According to GGA-PBEsol, CuAu-ordered GaP0.5As0.5 (space group P-4m2) (-1% (001) biaxial strain) has a polycrystalline shear wave velocity of 3.158 km/s and a Debye characteristic temperature from elastic data of 377.9 K.
At the PET-MAD-S 1.6 (machine-learned potential) level, Ti2RuAl (space group P3m1) shows a C44 of 41.84 GPa, a Voigt-Reuss-Hill Poisson ratio ν_VRH of 0.316, a polycrystalline longitudinal sound velocity of 5.771 km/s, a polycrystalline shear wave velocity of 2.991 km/s and a Debye characteristic temperature from elastic data of 396.3 K.
At the PET-OMat-S (machine-learned potential) level, LiGa2Sn (space group Fm-3m) shows a frequency of the lowest Γ-point optical mode (negative values denote imaginary frequencies) of 83.78 cm⁻¹.
According to GGA-PBEsol, YTlSe2 (space group R-3m) has a bulk modulus K of 45 GPa.
According to r²SCAN, TiNb2N3 (space group P-6m2) has an average DOS within approximately ±0.2 eV of the Fermi level of 0.381 states/eV per atom, a VRH shear modulus G of 197.2 GPa, a Young's modulus (Voigt–Reuss–Hill average) of 488.0 GPa, a C11 of 577.2 GPa, a C12 of 184.9 GPa and a C13 of 118.9 GPa.
According to r²SCAN, YAuSn (space group P6_3mc) has a ρ0λ along c of 157.3 10⁻¹⁶ Ω m².
As measured, SiO2 (phase not stated) has a band gap of 9.0 eV (indirect). According to GW (G0W0@PBE), β-cristobalite SiO2 (space group I-42d) has a computed band gap Eg of 8.93 eV.
At the PET-OMat-S (machine-learned potential) level, Al3P2N (space group Cmc2_1) shows a heat of formation of -0.80 eV atom⁻¹.
At the GGA-PBE level, ordered RbI0.25Cl0.75 (space group Pm-3m) shows a heat of formation of -1.86 eV atom⁻¹.
Experimentally, unstrained BAs (zinc blende, F-43m) has a smallest direct gap of 4.12 eV (300 K, spectroscopic ellipsometry). According to GGA-PBE, c-BAs (ε_[111] = +3.6%, uniaxial) has a computed lowest direct bandgap of 2.577 eV.
According to GGA-PBE, LiMgPdSb (space group F-43m) has an average volume per atom of 17.9 Å^3/atom.
According to SevenNet-l3i5 (machine-learned potential), Ti3HfCN3 (space group P4mm) has a C44 of 134.8 GPa, a Voigt-Reuss-Hill Poisson ratio ν_VRH of 0.271, a polycrystalline longitudinal sound velocity of 7.955 km/s, a polycrystalline shear wave velocity of 4.461 km/s and a Debye characteristic temperature from elastic data of 677.2 K.
Measurements on PtTe (orthorhombic) find a band gap of 0 eV (a metal, no gap). According to GGA-PBEsol, PtTe (space group P-6m2) has a computed band gap Eg of 0.00 eV.
At the HSE06@PBE level, ordered K0.25Na0.75Cl (space group Pm-3m) shows a computed band gap Eg of 6.18 eV.
At the GGA-PBE level, NiAs-type NiSe shows an average DOS within approximately ±0.2 eV of the Fermi level of 0.665 states/eV per atom and a mean Fermi speed of 3.972 10⁵ m/s.
According to DFT-LDA, PtAl5 (space group P4/mmm) has an average DOS within approximately ±0.2 eV of the Fermi level of 0.394 states/eV per atom.